Formula, Symmetry, System, expt., Theory, Remark, Result
silicon(IV) oxide (SiO₂), R32, -, "SiO2 (P42/mnm): optical gap = 8.75 eV (single crystal, 290 K, optical absorption threshold)", PBE+D3, -, computed smallest direct gap 5.634 eV
CsCl-type cobalt monoaluminide, -, using the CoFe cell parameters, "unstrained CoAl (Pm-3m): band gap = 0 eV (metallic, no gap)", PBE, -, computed band gap 0.00 eV
MoNiSi, F4̄3m, -, -, PBE, doubtful: it includes the strain energy of another functional's geometry, formation energy 0.08 eV per atom
CuPt-ordered InGaP₂, -, at 3 GPa, "Ga0.5In0.5P (CuPt-ordered, R3m) at ambient pressure: band gap = 1.85 eV (298 K, ordered alloy, smallest gap observed)", PBEsol, -, computed band gap 0.83 eV
2H-MoSSe, -, at 1 GPa, "MoSSe (Janus 1H monolayer, P3m1): optical gap = 1.75 eV (monolayer, 77 K, photoluminescence)", r²SCAN+rVV10, -, computed band gap 0.82 eV
CoNi₆Cu, P4/mmm, +0.8% uniaxial strain parallel to [001], -, PBEsol, doubtful, mean transverse strain -0.286 %
YScAlN₃, P3m1, (0001) in-plane biaxial strain of +1%, -, PBE, -, volume 11.7 Å³ per atom
SnSiGe₂, P3m1, "P3m1 ordering, 17% unlike pairs", -, GFN1-xTB (tight binding), -, energy relative to the P3m1 order with 33% unlike pairs 12.20 meV/atom
LiRuCd₂, Fm3̄m, -, -, r2SCAN, doubtful, density of states within about 0.2 eV of the Fermi level 0.545 states/eV per atom
hafnium(IV) oxide (HfO₂), P4₂/nmc, -, HfO2 (phase not stated): formation enthalpy = -3.92 eV/atom (298 K), PBE, doubtful: it includes the strain energy of another functional's geometry, formation energy -3.57 eV per atom
LiBiGe₂O₆, P4/mmm, at 3 GPa, -, PET-OMat-S (machine-learned potential), without LO-TO splitting, highest zone-center phonon 837 cm⁻¹
ZrSi₃O₈, R3m, -, -, HSE06, -, computed smallest direct gap 6.057 eV
TaNbCN, Pmm2, -, -, PET-OMat-S (machine-learned potential), -, lowest optical phonon at the zone centre (negative if imaginary) 167.8 cm⁻¹
NbMoO₄, Pmn2₁, -, -, PET-MAD-S 1.6 (machine-learned potential), -, bulk modulus 223 GPa
LaN3O9, C2221, -, -, r2SCAN, doubtful, electron effective mass 5.38 electron masses
Fe3Pt4Ni5, Amm2, +3% biaxial strain in the (010) plane, -, PBEsol, -, longest distance from Ni to its first shell of neighbours 2.851 Å; strain normal to the (010) plane -2.213 %
InGa3O6, Cm, -0.5% biaxial strain in the (010) plane, -, PET-OMat-S (machine-learned potential), -, volume 12.2 Å³ per atom
Li2TaSe2, P-4m2, -, -, WC, -, formation energy -0.42 eV per atom
orthorhombic perovskite barium lead oxide, -, -0.5% uniaxial strain parallel to [100], -, PET-OMAD-S (machine-learned potential), without LO-TO splitting, highest zone-center phonon 578 cm⁻¹
cubic tripotassium antimonide, -, at 1.5 GPa, -, MACE-MPA-0 (machine-learned potential), without LO-TO splitting, highest zone-center phonon 142 cm⁻¹
CuAu-I-type Ga₂SbAs, -, (100) in-plane biaxial strain of +1.5%, -, PW91, without LO-TO splitting, highest zone-center phonon 230 cm⁻¹
Nb₄AsP₃, Cm, -, -, PET-OMAD-S (machine-learned potential), -, shear modulus (Hill average) 88.64 GPa; Young's modulus (Hill average) 226.9 GPa; highest zone-centre vibration of the computed cell 378.4 cm⁻¹; energy relative to the Pmm2 order 5.900 meV/atom
Cr₂SbTe, P6̄m2, (0001) in-plane biaxial strain of -1.2%, -, r²SCAN+rVV10, -, computed band gap 0.00 eV
In₄AlSbAs₆, C222, -, -, PBE+rVV10L, -, computed band gap 0.00 eV
TiWO₅, Pmma, -, -, PBE, -, formation energy -2.37 eV per atom
VMn3O8, R-3m, -, -, LDA, -, density of states within about 0.4 eV of the Fermi level 0.363 states/eV per atom; largest spin moment on one atom 2.703 μB
ZrHfO₄, Cmmm, -, -, PBE0, -, computed band gap 5.98 eV
MnGeSb₂TeSe₄, Cm, -, -, PET-OMat-S (machine-learned potential), -, lowest optical phonon at the zone centre (negative if imaginary) -75.72 cm⁻¹
MnFeCoNi₅, P4/mmm, using the MnFePtNi₅ cell parameters, -, r2SCAN, -, computed band gap 0.00 eV
HfTi2SiO8, Pm, "+3% uniaxial strain along [010], other dimensions held", -, PBEsol, -, computed band gap 1.73 eV
IrCoAl₂, P4/mmm, -, -, LDA, -, density of states within about 0.2 eV of the Fermi level 0.353 states/eV per atom; mean Fermi velocity 3.553 10⁵ m/s; shear modulus (Hill average) 128.0 GPa; Young's modulus (Hill average) 324.3 GPa; elastic constant C11 374.9 GPa; elastic constant C12 160.5 GPa
Sn₄S₇Se, P3m1, -, -, PET-OMat-S+D3(BJ) (machine-learned potential), without LO-TO splitting, highest zone-center phonon 350 cm⁻¹